## CaFeMn₂O₁₀Sr₃ [I4mm, No. 107]
r2SCAN results
formation energy: -2.6 eV/atom

## F₆FeTl₃ [P2₁/c, No. 14]
r²SCAN+rVV10 results
formation energy: -2.2 eV/atom

## Cu₃Y₂Zn₁₄ [R-3m, No. 166], spin-paired calculation
r2SCAN results
formation energy: -0.3 eV/atom

## AgI [Fm-3m]
r²SCAN+rVV10 results
formation energy: -0.3 eV/atom
lab value: AgI (phase not stated): formation enthalpy -62.3 kJ/mol (298 K)

## lead(IV) fluoride [P6₂22, No. 180]
r2SCAN results
formation energy: -2.0 eV/atom
lab value: PbF4 (I4/mmm): formation enthalpy -222.3 kcal/mol (single crystal, 298 K)

## NaLiIn [I-4]
r2SCAN results
formation energy: -0.2 eV/atom

## GaY [Cmcm, No. 63]
r2SCAN results
formation energy: -0.8 eV/atom
lab value: formation enthalpy -140 kJ/mol (powder, high-temperature direct synthesis calorimetry)

## AuF₆Pt [C2/m, No. 12]
r2SCAN results
formation energy: -1.2 eV/atom